Simulation summary

HSE06 gives SrB2O4 in Pbcn a computed band gap of 6.94 eV. As measured, HfS2 (P-3m1) has a band gap of 2.0 eV (indirect). QSGW gives 1T-HfS2 a computed band gap of 2.16 eV. HSE06 predicts that AlRuLiH6 in R3, rhombohedral has a computed band gap of 3.81 eV. r2SCAN+rVV10 predicts that V2MnK2O7 in P-421m, tetragonal has a computed band gap of 1.79 eV. r²SCAN gives Be2LiBO4 in Pmn21, orthorhombic a computed band gap of 8.56 eV. r2SCAN+U gives VFeF4 in Cmmm, orthorhombic a computed band gap of 2.21 eV. HSE06 gives Be2CuBS4 in P-42m, tetragonal a computed band gap of 2.59 eV. GW (G0W0@HSE06) predicts that Mo2BaK2O8 in R-3m, rhombohedral (start: HSE06) has a computed band gap of 7.61 eV. r2SCAN+D4 gives Ce2CH2 in P-3m1 a computed band gap of 0.00 eV. HSE06 gives TiFeIrAl in F-43m a computed band gap of 1.62 eV. r²SCAN predicts that YMg4Zr3 in Im-3m has a computed band gap of 0.00 eV. HSE06 gives ZnSi7P2 in P-4m2 a computed band gap of 0.81 eV. r²SCAN gives Pt2Co in I41/amd, tetragonal a computed band gap of 0.00 eV. HSE06 gives HgCd3GeTe6 in Cc a computed band gap of 0.67 eV. HSE06 predicts that In2Si2O7 in C2/m, monoclinic has a computed band gap of 4.72 eV. HSE06 gives ZnSn3O7 in Pmn21 a computed band gap of 2.94 eV. DD-RSH-CAM with spin-orbit coupling predicts that CaMgTe2O6 in P21/c, monoclinic has a computed band gap of 5.74 eV. HSE06 gives WBa3O6 in Fm-3m, cubic a computed band gap of 4.09 eV. HSE06 predicts that AlTlF4 in P4/mmm, tetragonal has a computed band gap of 5.51 eV. When As2Te2Se (amorphous) is measured, the optical gap is 1.2 eV (absorption gap extrapolated to 0 K). HSE06 predicts that As2Te2Se in P21/c has a computed band gap of 1.54 eV. HSE06 predicts that HfPtO4 in P2/m, monoclinic has a computed band gap of 3.24 eV. HSE06 gives ordered Mg0.75Hg0.25Te in P-43m, cubic a computed band gap of 1.99 eV. HSE06+D3 predicts that Cu2BeSnTe4 in I-4 has a computed band gap of 0.91 eV. HSE06 predicts that ScHf4Ir3Pt2Sn2Bi2Te in Imm2 has a computed band gap of 0.65 eV. As measured, Tl3AsSe3 (R3m) has a band gap of 1.3 eV. HSE06 predicts that Tl3AsSe3 in P213, cubic has a computed band gap of 1.55 eV. r²SCAN gives NbBe11LiO13 in P3m1, trigonal a computed band gap of 2.14 eV. HSE06 gives Mo3Ga4Mn2BeZnO16 in P3m1, trigonal a computed band gap of 2.31 eV. r²SCAN gives InAlF4 in Pnma a computed band gap of 2.58 eV. HSE06 gives ordered MgHg0.25Cd0.75ZnAs2 in C2/c, monoclinic a computed band gap of 0.81 eV. Measurements on CaF2 (Fm-3m) find a band gap of 12.0 eV (approximate value). r²SCAN gives Ni2In-type CaF2 in P63/mmc a computed band gap of 6.94 eV. In the lab, PdSeS (PdS2 type) shows a band gap of 0.65 eV. HSE06 gives PdSeS in Pca21, orthorhombic a computed band gap of 0.80 eV. Measurements on MoTe2 (P63/mmc) find a band gap of 0.88 eV (2H, 300 K, infrared measurement at ambient conditions). HSE06+D3 gives MoTe2 in P63/mmc, hexagonal a computed band gap of 1.10 eV.